{"compound": "AcSBr", "space_group": "P4/nmm, #129", "system": "+2.4% uniaxial strain along [001], other dimensions held", "method": "r2SCAN+SOC", "energy relative to the unstrained structure [meV/atom]": 4.868, "tension-positive uniaxial stress [GPa]": 1.984}
{"compound": "LiSb3O4Cl2", "space_group": "Amm2", "system": "+1% biaxial strain in the (100) plane", "method": "r2SCAN+rVV10", "energy relative to the unstrained structure [meV/atom]": 1.523, "mean in-plane stress (negative in compression) [GPa]": 1.479}
{"compound": "Sr2OsH6", "space_group": "Fm-3m, #225", "method": "r2SCAN+D3(BJ)-ATM", "average high-frequency dielectric constant": 4.004, "long-wavelength index of refraction (isotropic average)": 2.001, "Δn (ne − no)": 0.000}
{"compound": "SiS2", "space_group": "Pna21", "system": "-0.75% biaxial strain in the (001) plane", "method": "DFT-PBEsol", "theoretical energy gap [eV]": 2.95}
{"compound": "magnesium carbodiimide", "space_group": "Pnma, #62", "method": "DFT-r2SCAN", "lowest zone-centre optic mode frequency (negative when imaginary) [cm⁻¹]": 113.0, "lattice thermal conductivity (κxx + κyy + κzz)/3 at 300 K [W/m-K]": 13.13, "orientation-averaged phonon thermal conductivity at 300 K for isotopically pure material [W/m-K]": 13.58}
{"compound": "La2Al2O2Se3S", "space_group": "Pmc21", "method": "TASK", "electron band mass [m₀]": 0.91}
{"compound": "RuTiAl", "space_group": "I4mm, #107", "system": "+4.5% shear strain between [110] and [001]", "method": "DFT-r2SCAN", "density of states within about 0.2 eV of the Fermi energy [states/eV per atom]": 0.373, "average electron speed at the Fermi level [10⁵ m/s]": 2.690, "spin polarisation in the vicinity of the Fermi level [%]": 33.78, "maximum atom-resolved spin moment [Bohr magnetons]": 0.614, "energy relative to the unstrained structure [meV/atom]": 9.852, "σ_shear [GPa]": 4.758}
{"compound": "TlPbTeCl", "space_group": "R3m, #160", "method": "DFT-r2SCAN", "directional harmonic mean hole mass ⟨1/mh*⟩⁻¹ [m₀]": 0.398}
{"compound": "Ca2Cu2SiGe", "space_group": "P-6m2", "method": "DFT-HSE06", "remark": "doubtful: it relaxed to a cell whose proportions differ from the given one's by over 8%", "volume per atom [Å^3/atom]": 21.0}
{"compound": "LaIr2B2C", "space_group": "I4/mmm, #139", "method": "r2SCAN+SOC", "formation enthalpy [eV atom⁻¹]": -0.65}
{"compound": "BeLiVO4", "space_group": "I-4, #82", "method": "HSE06+BSE", "lowest direct exciton binding energy [eV]": 2.184, "lowest dipole-allowed exciton energy [eV]": 3.562, "n_BSE(589 nm)": 1.961}
{"compound": "PdAuAgIn", "space_group": "I-4m2, #119", "system": "-2.4% biaxial strain in the (100) plane", "method": "r2SCAN+SOC", "volume per atom [Å^3/atom]": 17.1}
{"compound": "ordered Cs2S0.5Se0.5", "space_group": "R-3m, #166", "method": "RS-DDH", "theoretical energy gap [eV]": 3.59}
{"compound": "RhCdAuZn3", "space_group": "I4/mmm, #139", "method": "HISS", "theoretical energy gap [eV]": 0.00}
{"compound": "CaO", "space_group": "P63/mmc", "system": "+1.5% biaxial strain in the (0001) plane", "lab value": "unstrained CaO (cubic, Fm-3m): density = 3.34 g/cm³ (298 K)", "method": "DFT-r2SCAN", "lattice parameter along the a axis [Å]": 3.357, "cell parameter along the c axis [Å]": 5.788, "ρ [g/cm³]": 3.297, "average nearest-neighbor distance ⟨dNN⟩ [Å]": 2.419, "minimum first-shell coordination distance d_min of Ca [Å]": 2.419, "longest Ca bond length in the first coordination shell [Å]": 2.419}
{"compound": "Cu3ScS4", "space_group": "Cmmm, #65", "method": "N12", "volume per atom [Å^3/atom]": 15.1}
{"compound": "Cu2Au7", "space_group": "P-31m, #162", "method": "DFT-r2SCAN", "ρ [g/cm³]": 16.94, "average nearest-neighbor distance ⟨dNN⟩ [Å]": 2.739, "lattice parameter along the a axis [Å]": 5.005, "cell parameter along the c axis [Å]": 6.805, "average distance between Cu and its 12 nearest neighbours [Å]": 2.812}
{"compound": "LiO", "space_group": "P-6m2", "method": "r2SCAN+D3(BJ)-ATM", "average high-frequency dielectric constant": 2.750, "long-wavelength index of refraction (isotropic average)": 1.658, "Δn (ne − no)": 0.300}
{"compound": "SnPbS4", "space_group": "P21/c, #14", "method": "PET-OMat-S (machine-learned potential)", "volume per atom [Å^3/atom]": 27.5}
{"compound": "SnHf4O9", "space_group": "C2, #5", "method": "DFT-PBEsol", "electron band mass [m₀]": 1.71}
{"compound": "lanthanum orthoniobate", "space_group": "I41/a, #88", "lab value": "LaNbO4 (C2/c): volume = 13.85 Å³/atom (diffraction)", "method": "r2SCAN+rVV10", "volume per atom [Å^3/atom]": 14.0}
{"compound": "ScAuAg", "space_group": "I4mm, #107", "method": "PET-OMat-S (machine-learned potential)", "lowest zone-centre optic mode frequency (negative when imaginary) [cm⁻¹]": 103.4}
{"compound": "K2GaAlO4", "space_group": "I-4, #82", "method": "HSE06+BSE", "lowest direct exciton binding energy [eV]": 0.735, "n_BSE(589 nm)": 1.768}
{"compound": "CsCl-type LiPd", "space_group": "Pm-3m", "lab value": "volume = 13.31 Å³/atom (diffraction)", "method": "PET-MAD-S 1.6 (machine-learned potential)", "volume per atom [Å^3/atom]": 13.0}